## Ag2ZnSiO4 (I-4)
SevenNet-l3i5 (machine-learned potential) results
remark: without LO-TO splitting
maximum zone-center phonon frequency (no LO-TO splitting): 832 cm^-1

## epsilon-FeSi-type nickel monosilicide
HSE06 hybrid DFT results
remark: without LO-TO splitting
maximum zone-center phonon frequency (no LO-TO splitting): 384 cm^-1
observed: NiSi (Pnma): highest zone-centre phonon 398 cm⁻¹ (film, Raman scattering at room temperature)

## sodium platinum iodide Na2PtI6 (R-3), uniaxial [11-20] strain of +3%
PET-OMat-S+D3(BJ) (machine-learned potential) results
remark: without LO-TO splitting
maximum zone-center phonon frequency (no LO-TO splitting): 173 cm^-1

## HgBe5S3Se3 (P3m1)
DFT (PBEsol) results
remark: without LO-TO splitting
maximum zone-center phonon frequency (no LO-TO splitting): 626 cm^-1

## ordered In0.4Al0.6As0.4Sb0.6 (Imm2)
r2SCAN meta-GGA results
remark: without LO-TO splitting
maximum zone-center phonon frequency (no LO-TO splitting): 343 cm^-1

## tungsten vanadium boride W2VB4 (Immm)
HSE06 hybrid DFT results
remark: without LO-TO splitting
maximum zone-center phonon frequency (no LO-TO splitting): 939 cm^-1

## ordered Mg0.75Zn0.25O (P-43m), at 4 GPa
DFT (PBEsol) results
remark: without LO-TO splitting
maximum zone-center phonon frequency (no LO-TO splitting): 551 cm^-1

## Ba2Zn2As2O (I4/mmm)
DFT (PBEsol) results
remark: without LO-TO splitting
maximum zone-center phonon frequency (no LO-TO splitting): 373 cm^-1

## lanthanum lithium fluoride LaLi5F8 (I-4m2)
SevenNet-l3i5 (machine-learned potential) results
remark: without LO-TO splitting
maximum zone-center phonon frequency (no LO-TO splitting): 520 cm^-1

## FePd2Cu (P4/mmm)
EAM (force field) results
remark: without LO-TO splitting
maximum zone-center phonon frequency (no LO-TO splitting): 245 cm^-1

## Cd2ZnSeTe2 (Imm2)
PET-OMAD-S (machine-learned potential) results
remark: without LO-TO splitting
maximum zone-center phonon frequency (no LO-TO splitting): 184 cm^-1

## CaLu2O4 (Fd-3m)
r2SCAN meta-GGA results
remark: without LO-TO splitting
maximum zone-center phonon frequency (no LO-TO splitting): 590 cm^-1

## Zr-Nb-Pd compound Zr3NbPd8 (C2/m)
PET-MAD-S 1.6 (machine-learned potential) results
remark: without LO-TO splitting
maximum zone-center phonon frequency (no LO-TO splitting): 216 cm^-1

## ordered InP0.4As0.4Sb0.2 (Cm), uniaxial [100] strain of +0.8%
r2SCAN meta-GGA results
remark: without LO-TO splitting
maximum zone-center phonon frequency (no LO-TO splitting): 312 cm^-1

## zinc monoxide (R3m)
DFT-LDA results
remark: without LO-TO splitting
maximum zone-center phonon frequency (no LO-TO splitting): 586 cm^-1
observed: ZnO (P63mc): highest zone-centre phonon 551.7 cm⁻¹ (single crystal, 10 K, inelastic neutron scattering)

## InGa3N3Sb (Pm)
PET-OMat-S (machine-learned potential) results
remark: without LO-TO splitting
maximum zone-center phonon frequency (no LO-TO splitting): 676 cm^-1

## Hf-Zn-In compound Hf3Zn2In (P4/mmm), uniaxial [001] strain of -0.5%
HSE06 hybrid DFT results
remark: without LO-TO splitting
maximum zone-center phonon frequency (no LO-TO splitting): 181 cm^-1

## ZrSn2S4Se2 (P3m1), +3% uniaxial strain along [11-20]
MACE-MPA-0+D3(BJ) (machine-learned potential) results
remark: without LO-TO splitting
maximum zone-center phonon frequency (no LO-TO splitting): 328 cm^-1

## ordered In0.25Ga0.25Al0.5P0.5Sb0.5 (P2), under biaxial strain of +2.4% in the (001) plane, other dimensions fixed
PET-OMat-S (machine-learned potential) results
remark: without LO-TO splitting
maximum zone-center phonon frequency (no LO-TO splitting): 342 cm^-1

## RbBrF2 (P63/mmc), biaxial ε_∥ = +1%, (0001) plane
SevenNet-0 (machine-learned potential) results
remark: without LO-TO splitting
maximum zone-center phonon frequency (no LO-TO splitting): 422 cm^-1

## strontium metaplumbate (R-3)
r2SCAN meta-GGA results
remark: without LO-TO splitting
maximum zone-center phonon frequency (no LO-TO splitting): 545 cm^-1

## KVI3 (P63/mmc)
HSE06 hybrid DFT results
remark: not the ground state; without LO-TO splitting
maximum zone-center phonon frequency (no LO-TO splitting): 231 cm^-1

## Na4RaP2 (R-3m), -3% uniaxial strain along [1-100]
DFT (PBEsol) results
remark: without LO-TO splitting
maximum zone-center phonon frequency (no LO-TO splitting): 256 cm^-1

## ordered Na0.5Rb0.5O (Imm2)
DFT (PBEsol) results
remark: without LO-TO splitting
maximum zone-center phonon frequency (no LO-TO splitting): 835 cm^-1

## magnesium rhodium palladium boride MgRh2PdB (P4/mmm)
AM05 results
remark: without LO-TO splitting
maximum zone-center phonon frequency (no LO-TO splitting): 579 cm^-1

## SrCaPt2Ga2 (P-3m1)
HSE06 hybrid DFT results
remark: without LO-TO splitting
maximum zone-center phonon frequency (no LO-TO splitting): 211 cm^-1

## ordered BeTe0.75Se0.25 (Amm2), biaxial ε_∥ = +1%, (010) plane
PET-MAD-S 1.6+D3(BJ) (machine-learned potential) results
remark: without LO-TO splitting
maximum zone-center phonon frequency (no LO-TO splitting): 517 cm^-1

## D022 VAl3 (I4/mmm), +6.75% shear strain between [100] and [001]
PET-OMat-S (machine-learned potential) results
remark: without LO-TO splitting
maximum zone-center phonon frequency (no LO-TO splitting): 388 cm^-1

## CsSrCO3F (P-6m2)
vdW-DF2 results
remark: without LO-TO splitting
maximum zone-center phonon frequency (no LO-TO splitting): 1330 cm^-1

## ordered Mg0.25Zn0.75S0.25Te0.75 (R3m)
PET-MAD-S 1.6 (machine-learned potential) results
remark: without LO-TO splitting
maximum zone-center phonon frequency (no LO-TO splitting): 324 cm^-1

## L12 VRh3
r2SCAN meta-GGA results
remark: without LO-TO splitting
maximum zone-center phonon frequency (no LO-TO splitting): 231 cm^-1

## CuAu-ordered copper indium disulfide (P-4m2)
DFT-LDA results
remark: without LO-TO splitting
maximum zone-center phonon frequency (no LO-TO splitting): 319 cm^-1
observed: CuInS2 (I-42d): highest zone-centre phonon 328 cm⁻¹ (infrared spectroscopy)